Computed values

At the HSE06 level, CsKHgO2 (I4mm) shows a calculated minimum direct band gap of 3.58 eV, a calculated band gap including spin-orbit coupling of 3.36 eV and a calculated minimum direct band gap with spin-orbit coupling of 3.55 eV.
At the HSE06 level, Cr2ZnSe2S2 (F-43m) shows a calculated minimum direct band gap of 2.08 eV.
At the HSE06 level, indium(III) sulfide (C2/m) shows a calculated minimum direct band gap of 1.86 eV and a calculated band gap including spin-orbit coupling of 1.80 eV. Experiment gives In2S3 (beta, tetragonal, I41/amd) a band gap of 2.0 eV (single crystal, optical absorption). Experiment gives In2S3 (β, I41/amd) a smallest direct gap of 2.03 eV (300 K, optical).
According to HSE06, SnCaN2 (I-42d) has a calculated minimum direct band gap of 2.31 eV, a calculated band gap including spin-orbit coupling of 2.32 eV and a calculated minimum direct band gap with spin-orbit coupling of 2.32 eV. In experiments on SnCaN2 (R-3m), the band gap is 2.3 eV (UV-vis diffuse reflectance).
At the HSE06 level, Lu3PO3 (C2/m) shows a calculated minimum direct band gap of 2.31 eV and a calculated band gap including spin-orbit coupling of 1.93 eV.
According to HSE06, VCa2O4Cl (Pbcm) has a calculated minimum direct band gap of 4.93 eV and a calculated band gap including spin-orbit coupling of 4.93 eV.
At the HSE06 level, MoFeCs2S4 (Fddd) shows a calculated minimum direct band gap of 1.10 eV.
According to r2SCAN, RbNTeO3F4 (P-1) has a calculated minimum direct band gap of 4.07 eV and a calculated band gap including spin-orbit coupling of 4.05 eV.
According to HSE06, Au2SrSiTe4 (I222) has a calculated minimum direct band gap of 0.47 eV, a calculated band gap including spin-orbit coupling of 0.45 eV and a calculated minimum direct band gap with spin-orbit coupling of 0.45 eV.
According to r2SCAN+U, Cu2CaF6 (C2/m) has a calculated minimum direct band gap of 3.17 eV.
At the GW (G0W0 from r2SCAN) level, cubic zirconium dioxide (Fm-3m) shows a calculated minimum direct band gap of 5.59 eV, a quasiparticle renormalization factor Z at the VBM of 0.77, a Z factor at the conduction band edge of 0.81, a calculated band gap including spin-orbit coupling of 5.26 eV and a calculated minimum direct band gap with spin-orbit coupling of 5.59 eV. In experiments on ZrO2 (Fm-3m), the band gap is 5.8 eV (cubic fluorite, indirect). In experiments on ZrO2 (monoclinic, P21/c), the smallest direct gap is 5.3 eV (electron energy loss spectroscopy).
At the HSE06 level, InGeAsS (P3m1) shows a calculated minimum direct band gap of 1.20 eV and a calculated band gap including spin-orbit coupling of 1.12 eV.
At the HSE06 level, TaCaNaO4 (Cmcm) shows a calculated minimum direct band gap of 5.68 eV, a calculated band gap including spin-orbit coupling of 5.60 eV and a calculated minimum direct band gap with spin-orbit coupling of 5.68 eV.
At the HSE06 level, AsP3 (R3m) shows a calculated minimum direct band gap of 2.03 eV and a calculated band gap including spin-orbit coupling of 0.65 eV.
According to HSE06, PuLi2N2 (P-3m1) has a calculated minimum direct band gap of 0.83 eV.
At the HSE06 level, MgZnW2N4 (P-3m1) shows a calculated minimum direct band gap of 2.59 eV, a calculated band gap including spin-orbit coupling of 1.37 eV and a calculated minimum direct band gap with spin-orbit coupling of 2.55 eV.
At the HSE06 level, terbium mononitride (Fm-3m) (remark: 4f levels left out) shows a calculated minimum direct band gap of 1.16 eV.
At the HSE06 level, C4H5N3O4S (P21/c) shows a calculated minimum direct band gap of 4.13 eV and a calculated band gap including spin-orbit coupling of 4.13 eV.
According to HSE06, ZrSnSe2S2 (Pmn21) has a calculated minimum direct band gap of 1.15 eV, a calculated band gap including spin-orbit coupling of 0.50 eV and a calculated minimum direct band gap with spin-orbit coupling of 1.11 eV.
At the r2SCAN+U level, Ir2NiF8 (C2/m) shows a calculated minimum direct band gap of 0.46 eV.
At the HSE06 level, NpInNaS4 (Imma) shows a calculated minimum direct band gap of 2.46 eV.
According to r2SCAN+rVV10, fcc argon (Fm-3m) has a calculated minimum direct band gap of 9.52 eV. Measurements on it find a band gap of 14.2 eV (fcc).
According to r2SCAN+U, red bronze Mo3KO9 has a calculated minimum direct band gap of 0.86 eV.
At the HSE06 level, TlTa3O6(SeO3)2 (P-3m1) shows a calculated minimum direct band gap of 4.19 eV, a calculated band gap including spin-orbit coupling of 4.11 eV and a calculated minimum direct band gap with spin-orbit coupling of 4.11 eV.
At the r2SCAN+rVV10 level, SrUO2(TeO3)2 (C2/m) shows a calculated minimum direct band gap of 2.46 eV and a calculated band gap including spin-orbit coupling of 2.25 eV.
At the r2SCAN+rVV10 level, SnNaKS2 (C2/m) shows a calculated minimum direct band gap of 1.86 eV and a calculated band gap including spin-orbit coupling of 1.83 eV.
According to HSE06, HfNa5As3 (P21/c) has a calculated minimum direct band gap of 1.61 eV, a calculated band gap including spin-orbit coupling of 1.57 eV and a calculated minimum direct band gap with spin-orbit coupling of 1.61 eV.
At the HSE06 level, C19H14O4 (P-1) shows a calculated minimum direct band gap of 3.74 eV and a calculated band gap including spin-orbit coupling of 3.70 eV.
According to HSE06, ZnPbTl2F6 (R-3) has a calculated minimum direct band gap of 4.88 eV, a calculated band gap including spin-orbit coupling of 4.54 eV and a calculated minimum direct band gap with spin-orbit coupling of 4.66 eV.
At the HSE06 level, SnGe3Br8 (R-3m) shows a calculated minimum direct band gap of 2.76 eV, a calculated band gap including spin-orbit coupling of 2.61 eV and a calculated minimum direct band gap with spin-orbit coupling of 2.72 eV.
According to HSE06, high-temperature barium metasilicate has a calculated minimum direct band gap of 6.50 eV and a calculated band gap including spin-orbit coupling of 6.37 eV.
According to HSE06, C3H11N6O3PS2 (P-1) has a calculated minimum direct band gap of 4.82 eV and a calculated band gap including spin-orbit coupling of 4.75 eV.